HSE06 gives TiAl (space group Cmcm) a mean atomic volume of 16 A^3/atom.
r2SCAN predicts that rock-salt LaP (space group Fm-3m) has a mean atomic volume of 28 A^3/atom. In the lab, LaP (Fm-3m) shows a volume of 27.18 Å³/atom (diffraction).
vdW-DF2 predicts that TiFeCoIn (space group F4̄3m) has a mean atomic volume of 15 A^3/atom.
r²SCAN+SOC gives V₂In (space group I4/mmm) (biaxial ε_∥ = -2%, (001) plane) a mean atomic volume of 16 A^3/atom.
r²SCAN+rVV10 predicts that W₂CuPt (space group Pmmm) has a mean atomic volume of 14 A^3/atom.
PBEsol gives Pb2GeSn (space group Pmm2) a mean atomic volume of 35 A^3/atom.
LDA predicts that BaCd5 (space group P6/mmm) has a mean atomic volume of 24 A^3/atom.
r2SCAN gives tetragonal SiS₂ (space group I4̄2d) ([110] axis strained uniaxially by +2.25%) a mean atomic volume of 23 A^3/atom. Experimentally, unstrained SiS2 (I-42d) has a volume of 21.34 Å³/atom (diffraction).